How well do first-principles methods describe Nb5N6 (P63/mcm)?

Lattice constant a: calculated: GGA-PBEsol 5.179 Å; r2SCAN meta-GGA 5.209 Å; GGA-PBE 5.225 Å; DFT-LDA 5.154 Å | measured: 5.193 Å (diffraction)
Volume: calculated: r2SCAN meta-GGA 11.12 Å³/atom; GGA-PBE 11.18 Å³/atom; revTPSS 11.06 Å³/atom; PET-OMat-S (machine-learned potential) 11.39 Å³/atom; SevenNet-l3i5 (machine-learned potential) 11.43 Å³/atom; DFT-LDA 10.73 Å³/atom; PET-MAD-S 1.6 (machine-learned potential) 11.14 Å³/atom; PET-OMAD-S (machine-learned potential) 10.92 Å³/atom; GGA-PBEsol 10.88 Å³/atom; MACE-MPA-0 (machine-learned potential) 11.31 Å³/atom | measured: 11.02 Å³/atom (diffraction)
Lattice constant c: calculated: GGA-PBEsol 10.31 Å; GGA-PBE 10.4 Å; r2SCAN meta-GGA 10.41 Å; DFT-LDA 10.26 Å | measured: 10.38 Å (diffraction)